[DFT-LDA] InS (space group Pnnm), -1.5% uniaxial strain parallel to [100]: theoretical band-gap energy = 1.45 eV [measured: unstrained InS (Pnnm): band gap = 1.9 eV (single crystal, 300 K, optical measurements)]
[MACE-MPA-0 (machine-learned potential)] MgH12TeO9 (space group R3): G_VRH = 15.61 GPa, VRH Young's modulus = 39.42 GPa, elastic stiffness coefficient c11 = 73.77 GPa, elastic stiffness coefficient c12 = 34.00 GPa, elastic stiffness coefficient c13 = 10.33 GPa, elastic stiffness coefficient c33 = 29.15 GPa